DFT results

We ran RPBE on ErFeO3 (space group Pnma) and found that its volume is 11.6 Å³ per atom. When ErFeO3 (Pnma) is measured, the volume is 11.15 Å³/atom (diffraction).

We ran r²SCAN-L on RuGa2 (space group Fddd) and found that its volume is 14.3 Å³ per atom.

When CaMg2 (space group P63/mmc) is calculated with RPBE, the volume is 29.4 Å³ per atom. Measurements on it find a volume of 28.62 Å³/atom (diffraction).

We ran revPBE+D3 on Pb3Bi(PO4)3 (space group Cc) (remark: it relaxed far from the starting structure) and found that its volume is 14.9 Å³ per atom.

When Co2B (space group I4/mcm) is calculated with HSE06+D3, the volume is 8.7 Å³ per atom. Measurements on it find a volume of 8.85 Å³/atom (diffraction).

When γ-LiAlO2 is calculated with rev-vdW-DF2, the volume is 10.6 Å³ per atom. As measured, it has a volume of 10.43 Å³/atom (345 K, diffraction).

We ran r²SCAN+D4 on K2Mn(SO4)2·2H2O (space group P-1) and found that its volume is 11.6 Å³ per atom. In the lab, it shows a volume of 11.94 Å³/atom (diffraction).

We ran revPBE+D3 on brown phase BaNd2CuO5 and found that its volume is 14.6 Å³ per atom. In experiments on it, the volume is 14.52 Å³/atom (diffraction).

We ran BLYP on Ce7Ni3 (space group P63mc) and found that its volume is 26.4 Å³ per atom.

We ran rVV10 on Pt (space group Fm-3m) and found that its volume is 16.2 Å³ per atom. When it is measured, the volume is 15.08 Å³/atom (diffraction).

We ran HSE06+D3 on MgIn2S4 (space group Imma) and found that its volume is 21.4 Å³ per atom. Experimentally, MgIn2S4 (Fd-3m) has a volume of 21.80 Å³/atom (diffraction).

When kesterite Cu2ZnGeS4 (space group I-4) is calculated with HSE06+D3, the volume is 18.1 Å³ per atom.

When MgBr2 (space group P-3m1) is calculated with SCAN, the volume is 27.4 Å³ per atom.

We ran rVV10 on B1 CdO and found that its volume is 13.7 Å³ per atom. Experimentally, it has a volume of 12.94 Å³/atom (diffraction).

When cubanite (CuFe2S3) is calculated with AM05 (remark: it relaxed far from the starting structure), the volume is 14.9 Å³ per atom. In the lab, it shows a volume of 18.68 Å³/atom (diffraction).

When corundum-type Cr2O3 is calculated with rVV10, the volume is 9.9 Å³ per atom. Experimentally, Cr2O3 (R-3c) has a volume of 9.66 Å³/atom (diffraction).

We ran MS2 on Sr2Bi2O5 (space group Pnma) and found that its volume is 18.8 Å³ per atom.

We ran PBE on zinc-blende CdS and found that its volume is 26.0 Å³ per atom. Experimentally, it has a volume of 24.81 Å³/atom (diffraction).

When cotunnite-type SnCl2 is calculated with PET-OMat (a learned potential that was trained on PBE), at its own relaxed structure and not DFT's, the volume is 30.8 Å³ per atom. Experiment gives SnCl2 (Pnma) a volume of 26.49 Å³/atom (diffraction).

When α-Bi2O2(SeO3) is calculated with r²SCAN+D4, the volume is 15.9 Å³ per atom. In experiments on it, the volume is 15.91 Å³/atom (293 K, diffraction).

We ran r²SCAN-L on C40 TaSi2 and found that its volume is 14.5 Å³ per atom. Experiment gives TaSi2 (P6422) a volume of 14.47 Å³/atom (diffraction).

We ran r²SCAN on C14 HfAl2 and found that its volume is 17.1 Å³ per atom.

We ran optB88-vdW on Na2SrGeS4 (space group R3c) and found that its volume is 23.3 Å³ per atom. Experiment gives Na2SrGeS4 (R3c) a volume of 23.15 Å³/atom (296 K, diffraction).

When SrMgSnSe4 (space group Fdd2) is calculated with PBEsol, the volume is 28.1 Å³ per atom. When it is measured, the volume is 28.47 Å³/atom (293 K, diffraction).